Calculated properties

Formula & Space group & Case & experimental value & Functional & Remark & Result \\
\hline
Au2PSe4 & I-42m, #121 & - & - & r2SCAN+rVV10+SOC & - & formation enthalpy 0.05 eV per atom \\
HfIrRhIn & I-4m2 & - & - & HSE06 & - & density of states within about 0.2 eV of the Fermi energy 0.193 states/eV per atom; mean carrier speed at the Fermi energy 9.509 10⁵ m/s \\
Sc2H2O2SeS & Pm, #6 & - & - & r²SCAN & doubtful & harmonic average of the effective mass of holes over crystal directions 0.744 m0 \\
PbMgC4N4S4 & I-4, #82 & lattice fixed to that of MgHgC4N4S4 & - & GW (G0W0 from HSE06) & - & calculated band gap 4.45 eV \\
Ni2MnCa2 & C2/m, #12 & - & - & r²SCAN & - & magnetization M 0.00 μB per atom \\
Hg2Mg2S3Se & R3m, #160 & lattice fixed to that of Mg2Cd2S3Se & - & HSE06 & - & calculated direct gap Eg,dir 1.137 eV \\
W6PtGa & Pm-3 & - & - & PBEsol & without LO-TO splitting & top zone-centre optical mode 264 cm^-1 \\
ZnAg2SiO4 & Pc, #7 & - & volume = 12.98 Å³/atom (diffraction) & HSE06 & - & average volume per atom 13.2 Å³ per atom \\